r²SCAN gives a (11-20) thin film of Y₂PtTe (thickness t ≈ 12 Å (ordered-cell indices), Ni substitution at the outermost Pt sites) a work function Φ of 3.27 eV.
PBEsol predicts that the Co_Al defect in Heusler TiCu₂Al (1 out of 8) has an electronic DOS in a window of about ±0.4 eV centered on the Fermi energy of 0.452 states/eV per atom, a spin polarization P close to the Fermi level of -8.42 % and a highest spin moment of any atom of 1.146 Bohr magnetons.
LDA gives ZrMo3S6Te2 in P3m1 an electronic DOS in a window of about ±0.4 eV centered on the Fermi energy of 0.215 states/eV per atom.
HSE06 predicts that the (100) Cs₂AuMnBr₆ surface in I4/mmm, no. 139 (thickness t = 11.6 Å) has a calculated E_gap of 1.62 eV.
HSE06 gives the neutral V_In defect in Sc₄Ru₃In in P4/mmm, no. 123 (simulation box of 32 atoms) an electronic DOS in a window of about ±0.4 eV centered on the Fermi energy of 0.448 states/eV per atom.
r²SCAN gives Sc6Ir3RhSn2 in I4mm a crystallographic density Dx of 8.738 g/cm³, an average nearest-neighbor distance of 2.835 Å, a cell parameter a of 4.461 Å, a unit-cell edge length c of 22.67 Å, an average nearest-neighbor distance around Ir (CN = 13) of 2.948 Å and an average nearest-neighbor distance around Rh (CN = 13) of 2.945 Å.
PBEsol predicts that a neutral Te vacancy (site 3 of 3) in a sheet of Ta2Te3 (30-atom cell, Ta-rich) has a formation energy E_f of 2.28 eV.
PBEsol gives the (11-20) SrPtAl₂ surface in R-3m, no. 166 (thickness t = 10.8 Å) a calculated E_gap of 0.00 eV.
HSE06 gives the (010) Ta₃W₂Mo₃ surface in Immm, no. 71 (thickness t = 9.0 Å) a work function Φ of 4.74 eV.
PBEsol gives the (110) Mg₂La₈In surface in C2/m, no. 12 (thickness t = 10.4 Å) a work function Φ of 2.88 eV.
r²SCAN predicts that CaCuPtGe₂ in I-4m2, no. 119 has an electronic DOS in a window of about ±0.4 eV centered on the Fermi energy of 0.419 states/eV per atom.
As measured, GaN (P63mc) has a volume of 11.52 Å³/atom (diffraction). MACE-MPA-0+D3(BJ) (machine-learned potential) predicts that β-GaN has an atomic volume of 11.4 Å^3/atom.
PBEsol predicts that Y₁₅AuO₂₄ in R-3, no. 148 (remark: doubtful) has a calculated largest energy gap near the Fermi level of 1.879 eV.
In experiments on MnB2 (P6/mmm), the ordered moment is 2.6 μB (powder, for Mn, neutron diffraction). optPBE-vdW gives MnB₂ in P6/mmm, no. 191 (remark: not the ground state) an electronic DOS in a window of about ±0.4 eV centered on the Fermi energy of 0.369 states/eV per atom, a spin polarization P close to the Fermi level of -4.15 % and a highest spin moment of any atom of 1.726 Bohr magnetons.
SevenNet-0 (machine-learned potential) gives a neutral Zn-on-S antisite in Be2Zn3SSe4 in I-4m2 (50-atom cell, from the pure elements) a formation energy E_f of 3.13 eV.
PBEsol gives Co₄Cu₇Al in Cm, no. 8 an electronic DOS in a window of about ±0.4 eV centered on the Fermi energy of 0.833 states/eV per atom, a spin polarization P close to the Fermi level of -51.88 % and a highest spin moment of any atom of 1.397 Bohr magnetons.
r²SCAN predicts that CaNiPd₃Ga₆ in P-6m2, no. 187 has an atomic volume of 16.3 Å^3/atom.
MS-PBEl gives the (100) Hf₂RuGe₂ surface in P4/mbm, no. 127 (thickness t = 12.8 Å) a work function Φ of 3.98 eV.
HSE12 gives the (100) SrInP surface in P4/nmm, no. 129 (thickness t = 10.7 Å) a calculated E_gap of 0.00 eV.
vdW-DF3-opt2 predicts that ScZr₂Co in Pnma, no. 62 has an electronic DOS in a window of about ±0.4 eV centered on the Fermi energy of 1.122 states/eV per atom.
BEEF-vdW predicts that the neutral Te_Zn defect (site 7 of 7) in Zn₇S₆Te in R3m, no. 160 (42-atom supercell, elemental reference states) (remark: doubtful: it includes the strain energy of another functional's geometry) has a formation energy E_f of 3.16 eV.
r2SCAN0 predicts that the neutral Sᵢ defect in TiSnS₄ in P3m1, no. 156 (simulation box of 36 atoms) has a calculated largest energy gap near the Fermi level of 1.792 eV and a calculated ε(lowest unoccupied) − ε(highest occupied) of 1.792 eV.
r²SCAN gives the (11-20) Ca₂LaAg₂Ge₂ surface in R-3m, no. 166 (thickness t = 9.1 Å) a calculated E_gap of 0.00 eV.
LDA predicts that the (100) ZrIn₂Al surface in I4/mmm, no. 139 (thickness t = 10.3 Å) (remark: doubtful) has an electronic DOS in a window of about ±0.2 eV centered on the Fermi energy of 0.637 states/eV per atom.